Calculated properties

Crystal & Space group & System & expt. & Theory & Remark & net magnetic moment μ [μB/atom] \\
\hline
YFe$_3$AlSi & No. 194 & in the unit cell of YRu$_3$AlSi & - & DFT-PBE & - & 0.77 \\
Cr$_3$GeO$_8$ & No. 47 & - & - & DFT (LDA) & - & 0.50 \\
FeCoNi$_2$ & No. 166 & - & - & LAK & - & 1.53 \\
GdCoAgB$_2$ & No. 119 & - & - & rSCAN & - & 1.69 \\
FeMnCdPb & No. 99 & pressurized to 1.5 GPa & - & DFT-PBEsol & - & 1.48 \\
IrRuCo$_2$ & No. 123 & - & - & DFT-PBEsol & - & 0.53 \\
Na4CuPdF8 & P-1 & - & - & PBEsol+U & - & 0.07 \\
TiTaO$_4$ & No. 113 & ε$_{biax}$ = -2.25% in the (001) plane, all other strains zero & - & AM05 & - & 0.13 \\
MnZn$_3$ & No. 221 & - & - & optB88-vdW & - & 0.61 \\
BiRuAl$_2$O$_6$ & No. 146 & - & - & DFT-r2SCAN & - & 0.10 \\
high-temperature hexagonal CsCuCl3 & P63/mmc & at 1.5 GPa & - & DFT-PBE & - & 0.20 \\
α-MnTe & - & +1.6% (0001) biaxial strain & - & DFT-PBE & - & 0.00 \\
FeCoPtNi & No. 47 & shear strain of +3% between the [010] and [100] directions & unstrained FeCoPtNi (alloy, Fm-3m): saturation moment per atom = 1.452 μB (50 K, isothermal magnetization) & WC & - & 1.38 \\
Sr$_2$Mn$_2$GeO$_7$ & No. 113 & - & - & PBE+U & - & 0.67 \\
NaAgCuF$_4$ & No. 7 & shear strain of +4.5% between the [010] and [001] directions & - & DFT (LDA) & doubtful & 0.14 \\
η-Fe$_5$Si$_3$ & - & +1% (0001) biaxial strain & unstrained Fe5Si3 (D8_8 (Mn5Si3 type), P63/mcm): saturation moment per atom = 0.606 μB (0 K) & PW91 & - & 0.93 \\